* C14H8Te2 (space group P21/c): rVV10 mean electron mass 1.75 m_e
* Li12As2BiP (space group Imm2), -3.6% axial strain along [010] at fixed cross-section: r2SCAN+D4 mean electron mass 0.29 m_e
* Sb4SSe3Te2 (space group R3m), -3% biaxial strain in the (0001) plane: HSE06+D3 mean electron mass 0.26 m_e
* Rb2HgSnSe4 (space group I-42m): HLE16 mean electron mass 0.72 m_e
* wurtzite GaAs (space group P63mc), +3% biaxial strain in the (11-20) plane, other dimensions held: r2SCAN mean electron mass 0.03 m_e; vs experiment: unstrained GaAs (phase not stated): electron mass 0.066 m_e (at Γ)
* Cu3VSe2Te2 (space group R3m): LDA (remark: doubtful) mean electron mass 1.56 m_e
* CaSnTe2 (space group P4/mmm): GLLB-SC mean electron mass 0.11 m_e
* corundum-type Ga2O3, biaxially strained by +1.2% in the (10-10) plane: PBEsol mean electron mass 0.22 m_e; vs experiment: Ga2O3 (alpha (corundum, rhombohedral), R-3c): electron mass 0.316 m_e (film, along c, infrared ellipsometry)
* CO2-III (space group Cmce): r2SCAN+D3(BJ) mean electron mass 0.71 m_e
* FeSbTe (space group P21/c): PBEsol (remark: doubtful) mean electron mass 1.77 m_e
* BaSrAl4O4Se4 (space group C222): r2SCAN mean electron mass 0.41 m_e
* InAl6Sb7 (space group R3): LDA (remark: doubtful) mean electron mass 0.30 m_e
* Pb4GaNbO8 (space group Cmmm), external pressure of 2 GPa: GAM (remark: doubtful) mean electron mass 0.37 m_e
* MgAlInGeO6 (space group R3), using the MgAlInSnO6 cell parameters: HSE06 mean electron mass 0.28 m_e
* C14H24Si2 (space group C2/m), external pressure of 2 GPa: HSE06+D3 (remark: doubtful) mean electron mass 1.79 m_e
* GaSe2 (space group P1), uniaxial strain ∥ [100]: +2.4%: TASK mean electron mass 0.30 m_e
* Ti4SnS10 (space group C2/m), on the lattice of Hf4SnS10: rev-vdW-DF2 mean electron mass 0.80 m_e
* PbMgS2 (space group P3m1): optB86b-vdW mean electron mass 0.50 m_e
* CdSnMg2Te4 (space group I-4): PBEsol (remark: doubtful) mean electron mass 0.37 m_e
* MoF6 (space group Im-3m), external pressure of 6 GPa: r2SCAN (remark: doubtful) mean electron mass 4.71 m_e
* LuScTa2O8 (space group P2), biaxially strained by +0.75% in the (100) plane: PBEsol mean electron mass 1.71 m_e
* TlIF6 (space group R-3m): mBEEF mean electron mass 1.30 m_e
* Li2MgSiS2Te2 (space group C2): HSE06 mean electron mass 0.50 m_e
* Ga5Al3Se7S (space group P3m1), applied [11-20]–[0001] shear of +1.5%: rev-vdW-DF2 mean electron mass 0.20 m_e